Calculated properties

NbAgO3 (R3c) by HSE06 hybrid DFT => εs 41 [measured: NbAgO3 (Pbcm): static permittivity = 120 (powder, dielectric measurement at 1 MHz)]
KNa5(PO4)2 (P21) by r2SCAN meta-GGA => εs 5
Li5Sc4WIr4AuSn5 (I-4) by r2SCANh => εs 26
α-quartz SiO2 (P3221) by r2SCAN meta-GGA => εs 4 [measured: static permittivity = 4.5 (quartz, at 1.8 GHz)]
TaNdO4 (Cmc21) by r2SCANh => εs 43 [measured: TaNdO4 (M-type fergusonite, I2/a, C2/c): static permittivity = 18.7 (ceramic, 300 K, infrared reflectivity fit)]
HfSr2O4 (P42/ncm) by r2SCAN meta-GGA => εs 20
ZnK4O3 (Cc) by r2SCAN meta-GGA => εs 10
Cr4Ti5GeO18 (P1) by r2SCAN, with HSE06's ε∞ => εs 26
TaScO4 (I-4m2) by r2SCAN meta-GGA => εs 34
V2CuO6 (P-1) by r2SCAN+U, with HSE06's ε∞ => εs 12
Ti5Zn3Mg2O15 (Cc) by r2SCAN+U => εs 29
Ga2Sr2O5 (Pbca) by r2SCAN meta-GGA => εs 11
FeBi25O39 (P1) by r2SCAN+U, with HSE06's ε∞ => εs 44
Se2O5 (P21/c) by r2SCAN+D4 => εs 9
Tl2BaO4 (I4/m) by r2SCANh => εs 15
WAl2O6 (P42/mnm) by r2SCAN+U => εs 19